Formula  Space group  System  experiment  Method  Remark  Result
Ti5Mo4Fe  P4/mmm  -  -  SevenNet-l3i5 (machine-learned potential)  without LO-TO splitting  ω_max(Γ) 274 cm-1
calcite-type InBO3  R-3c  -  volume 10.36 Å³/atom (296 K, diffraction)  DFT (PBEsol)  -  atomic volume 10.5 Å^3/atom
CH7P7S4  Pc  -  -  EV93  -  hole conductivity effective mass (directional harmonic mean) 2.937 mₑ
TiNb2Sn  P42/mmc  -  -  DFT-LDA  -  DOS near EF (about ±0.2 eV) 1.591 states/eV per atom
CaGa4O7  C2/c  +1.6% uniaxial strain along [100]  -  DFT (PBEsol)  -  average electron effective mass 0.35 mₑ
Hf10Al6N  P-31m  on the lattice of Hf10Ga6N  -  MS-B86bl  -  DOS near EF (about ±0.4 eV) 0.709 states/eV per atom
Ti2MnIr2CoAl2  P-4m2  -  -  LDA (VWN)  -  net magnetic moment μ 0.00 μ_B/atom
GeSi8C  R3m  -4.5% uniaxial strain along [11-20], other dimensions held  -  DFT (r2SCAN)  -  DOS near EF (about ±0.2 eV) 0.072 states/eV per atom; energy difference ΔE with respect to the unstrained lattice 22.72 meV atom⁻¹; uniaxial stress σ (positive in tension) -8.997 GPa